tetragonal ordered Mg$_{0.5}$Zn$_{0.5}$O [P4/mmm], -1% uniaxial strain along [110]
functional: DFT-LDA
computed energy gap: 1.79 eV
experimental value: Mg0.5Zn0.5O (alloy, P63mc): band gap = 4.5 eV (film)

hexagonal Al$_{4}$SiC$_{4}$ [P6$_{3}$mc], +3% uniaxial strain along [1-100]
functional: PET-OMat-S+D3(BJ) (machine-learned potential)
remark: without LO-TO splitting
highest optical phonon frequency at Γ: 880 cm-1

orthorhombic La$_{3}$BiAs$_{2}$ [Immm]
functional: DFT (PBEsol)
heat of formation: -1.35 eV atom⁻¹

ZrSe [P4/nmm]
functional: vdW-DF3-opt1
DOS near E$_{F}$ (about ±0.4 eV): 0.609 states/eV per atom